According to DFT (PBEsol), ZnNiSe2 (R-3m) (-2.4% biaxial strain in the (0001) plane) has a lowest ω_opt(Γ) (< 0 if imaginary) of 102.8 cm⁻¹.
At the DFT (PBE) level, an atomically thin sheet of ZrSSe (on the lattice of SnSSe) (remark: doubtful) shows an ionization potential (IP) of 5.9 eV.
According to MACE-MPA-0 (machine-learned potential), Ru3LaSi2 (P6/mmm) (+3% uniaxial strain along [0001]) has a total energy per atom referenced to zero strain of 4.386 meV/atom and an axial stress under uniaxial loading (tensile positive) of 2.697 GPa.
According to r2SCAN+rVV10, SnSi2CGe2 (P3m1) (remark: doubtful: it includes the strain energy of another functional's geometry) has a formation enthalpy of 0.4 eV atom⁻¹.
According to MACE-MPA-0 (machine-learned potential), Li8BaSrB4O12 (Cmmm) has a modulus of rigidity (Hill average) of 29.79 GPa, a Hill Young's modulus EH of 77.63 GPa, a polycrystalline Poisson's ratio ν (Hill average) of 0.303, a longitudinal sound velocity vl (polycrystalline) of 6.077 km s⁻¹, a transverse acoustic velocity vT in polycrystalline form of 3.230 km s⁻¹ and a Debye temperature from elastic wave velocities of 475.6 K.
According to DFT (PBEsol), RhMnLiO4 (Imma) (-2% uniaxial strain along [100]) has an atomic volume of 10 Å^3/atom.
According to DFT-LDA, Ge2Ga2O5 (P-3m1) has a directional harmonic mean hole mass ⟨1/mh*⟩⁻¹ of 1.036 m₀.
At the DFT (PBE) level, Al2CdNiBe2 (Pm) (at 12 GPa) shows a mean density of states in a window of roughly ±0.4 eV centred on EF of 0.357 states/eV per atom.
According to GFN1-xTB (tight binding), hcp Ag (P6_3/mmc) (+3% biaxial strain in the (0001) plane) has an atomic volume of 19 Å^3/atom. Measurements on unstrained Ag (P63/mmc) find a volume of 17.81 Å³/atom (diffraction).
At the MACE-MPA-0 (machine-learned potential) level, TiYO3 (Pm-3m) (remark: without LO-TO splitting) shows a top zone-centre optical mode of 652 cm⁻¹. Measurements on TiYO3 (Pnma) find a highest zone-centre phonon of 650 cm⁻¹ (single crystal, 80 K, polarized Raman scattering).
According to DFT (PBE), Ga4PAs2Sb (R3m) (+3% biaxial strain in the (0001) plane, other dimensions held) has a calculated bandgap of 0.0 eV.
At the DFT (PBE) level, TlInP2 (R3m) (+1% biaxial strain in the (11-20) plane) shows a lowest ω_opt(Γ) (< 0 if imaginary) of 44.02 cm⁻¹.
According to DFT (PBEsol), SnGa2MnO6 (P-6m2) has a density of 5.947 g cm⁻³, an avg. NN distance rNN of 2.010 angstrom, an a-axis lattice constant of 3.348 angstrom, a length of lattice vector c of 11.77 angstrom and a ⟨dNN⟩ (Sn site, 5-fold coordination) of 2.026 angstrom.
According to PBE+U, NiV2P2O10 (P21/c) has a calculated gap between occupied and unoccupied bands at the sampled k-points (may overestimate the band gap, reported as 0 below 0.1 eV) of 1.60 eV.
At the HSE06@PBE level, a sheet of HfZrSiGeTe8 shows a conduction band minimum below the vacuum level of 3.7 eV.
According to DFT (PBEsol), hcp Mg (P6_3/mmc) (+1.5% uniaxial strain along [11-20]) (remark: doubtful) has a total energy per atom referenced to zero strain of -0.552 meV/atom.
According to DFT (PBEsol), AlMnF5 (Immm) has a maximum spin magnetic moment on a single atom of 4.062 μB. When AlMnF5 (phase not stated) is measured, the ordered moment is 4.05 μB (for Mn, 1.2 K).
According to DFT-LDA, SnMgN2 (R3m) (+2% biaxial strain in the (11-20) plane) has an atomic volume of 14 Å^3/atom.
At the PET-OMat-S (machine-learned potential) level, Co5AgNi4 (P3m1) shows a lowest ω_opt(Γ) (< 0 if imaginary) of 38.52 cm⁻¹.
At the PET-OMat-S (machine-learned potential) level, Cd3HgS2Te2 (P3m1) shows a c44 of 10.24 GPa.
At the SCAN level, PtGe (P63/mmc) shows a mean density of states in a window of roughly ±0.2 eV centred on EF of 0.417 states/eV per atom and an average band velocity magnitude at EF of 8.095 10⁵ m/s.
At the DFT (PBEsol) level, Mg5Cd3S8 (P222) (-1% uniaxial strain along [100]) shows a longest center-to-vertex distance in the S coordination polyhedron of 2.523 angstrom and a ⟨ε⊥⟩ of 0.419 %.
At the DFT (PBEsol) level, TiNiSi4 (P2/c) (at 2.5 GPa) shows a longest center-to-vertex distance in the Ti coordination polyhedron of 2.656 angstrom and a ΔV/V of -1.999 %.
At the GFN1-xTB (tight binding) level, Ge4SiC3 (P3m1) shows an atomic volume of 16 Å^3/atom.